First-principles data

Crystal & Symmetry & Case & Theory & Remark & Result & expt. \\
\hline
SnGaF$_5$ & C2/c, #15 & - & SOGGA & - & onset of strong absorption (10 per μm) 3.910 eV; reflectance at 589 nm 8.425 %; refractive index at 589 nm 1.818; extinction coefficient at 589 nm 0.000; refractive index at 193 nm 1.764; extinction coefficient at 193 nm 0.905 & - \\
Co$_5$Ti$_6$ & Immm, #71 & on the lattice of Co5Al6 & TM & - & density of states within about 0.4 eV of the Fermi level 1.084 states/eV per atom & - \\
Ca4AgPd3Zn2 & C2 & - & r²SCAN & - & elastic Debye temperature 259.6 K & - \\
Pt5Al6 & Immm & on the lattice of Ni5Al6 & PBEsol+SOC & - & theoretical band gap 0.00 eV & - \\
Hf5C4N & R-3m & - & r²SCAN & - & bulk modulus 250 GPa & - \\
Sc$_3$Cu$_2$Si$_4$ & C2/m, #12 & - & r²SCAN & - & density of states within about 0.2 eV of the Fermi level 0.281 states/eV per atom & - \\
Hf$_3$Ga$_2$ & P4/mbm, #127 & +3% biaxial strain in the (001) plane & HISS & - & volume 19.4 Å³/atom & - \\
caesium uranyl chloride & C2/m, #12 & - & MACE-MPA-0 (machine-learned potential) & - & formation energy -2.42 eV/atom & - \\
Co$_7$Ir & P4/mmm, #123 & - & PET-OMat-S (machine-learned potential) & - & volume 11.6 Å³/atom & - \\
Cr$_7$Ge & Pm-3, #200 & -2% biaxial strain in the (111) plane & HSE06 & - & density of states within about 0.2 eV of the Fermi level 0.464 states/eV per atom; energy relative to the unstrained cell 9.414 meV/atom; mean in-plane stress, positive in tension -6.850 GPa & - \\
C$_{14}$H$_{14}$N$_4$O$_6$ & P-1, #2 & - & HISS & - & theoretical band gap 4.21 eV & - \\
3R-copper aluminum dioxide & - & +2% uniaxial strain along [0001] & LDA & - & mean electron effective mass 0.68 m_e & - \\
Hg$_2$PoTe & P4/mmm, #123 & +1% uniaxial strain along [110] & LDA & - & lowest optical phonon at the zone centre (negative if imaginary) 18.45 cm⁻¹ & - \\
CrCu3 & Pm-3m & on the lattice of CrIr3 & r²SCAN & - & elastic constant C12 66.54 GPa; elastic constant C44 53.92 GPa; largest spin moment on one atom 3.836 μB; Poisson's ratio (Hill average) 0.300; longitudinal speed of sound in a polycrystal 4.247 km/s; transverse speed of sound in a polycrystal 2.272 km/s & - \\
LiAgAlInS$_4$ & I-4, #82 & +1.5% shear strain between [001] and [100] & DD-r2SCANH & - & theoretical band gap 3.66 eV & - \\
Ba$_8$Sn$_3$GeP$_8$ & P1, #1 & -2.4% biaxial strain in the (001) plane, other dimensions held & PET-OMat-S (machine-learned potential) & - & energy relative to the unstrained cell 9.797 meV/atom; mean in-plane stress, positive in tension -2.187 GPa & - \\
Cd2Sn2STe3 & P4mm & - & PBEsol & - & density of states within about 0.2 eV of the Fermi level 0.283 states/eV per atom & - \\
LiVPtCd & F-43m, #216 & - & HSE12+SOC & - & theoretical smallest direct gap 0.714 eV; hole mass (harmonic mean over directions) 0.358 m_e & - \\
La4PdO7 & C2/m & - & HSE06 & - & theoretical smallest direct gap 2.517 eV & - \\
PdSn$_4$ & Ccce, #68 & +1% uniaxial strain along [100] & MS1 & - & volume 23.8 Å³/atom & unstrained PdSn4 (Ccce): volume = 23.55 Å³/atom (diffraction) \\
Pb$_3$Sc$_2$O$_6$ & I4/mmm, #139 & - & PBEsol & - & volume 15.2 Å³/atom & - \\
Pt$_5$CuAl$_4$ & P4/mmm, #123 & - & BEEF-vdW & doubtful: the cell is unstable against strain in DFT & elastic constant C11 178.2 GPa; elastic constant C12 204.7 GPa; elastic constant C13 122.7 GPa; elastic constant C33 323.2 GPa; elastic constant C44 69.78 GPa & - \\
W$_2$Mo & Cmcm, #63 & +0.8% biaxial strain in the (001) plane & r2SCAN+SOC & - & density of states within about 0.2 eV of the Fermi level 0.428 states/eV per atom & - \\
Pd2Pt3Ni2 & I4mm & on the lattice of Co2Pt3Ni2 & HSE06 & - & theoretical band gap 0.00 eV & - \\
Hf$_2$CrZn & P4/mmm, #123 & on the lattice of Ti2CrZn & WC & - & theoretical band gap 0.00 eV & - \\
Au$_4$Mn$_2$Li$_3$ & C2/m, #12 & - & HSE06 & - & net magnetic moment 1.03 μB/atom & - \\
Ac$_2$S$_2$Te & P-3m1, #164 & - & PET-OMat-S (machine-learned potential) & - & volume 33.6 Å³/atom & - \\
BaFeSbO6 & P312 & no spin & WC & doubtful: it includes the strain energy of another functional's geometry & energy relative to the ferromagnetic start 988.7 meV per Fe atom & - \\
Y3Pd2Hg4 & C2/m & - & LDA & - & density of states within about 0.2 eV of the Fermi level 0.509 states/eV per atom & - \\
SnGe$_2$Si$_3$N$_8$ & Cc, #9 & - & GAM & - & mean electron effective mass 0.37 m_e & - \\
BaEu$_2$Cu$_6$Al$_3$ & C2/m, #12 & +2.4% biaxial strain in the (010) plane & PBEsol & - & longest distance from Cu to its first shell of neighbours 2.695 Å; strain normal to the (010) plane -1.146 % & - \\
Na$_3$NbS$_2$Se$_2$ & Cmm2, #35 & - & PET-OMat-S (machine-learned potential) & - & bulk modulus 8 GPa & - \\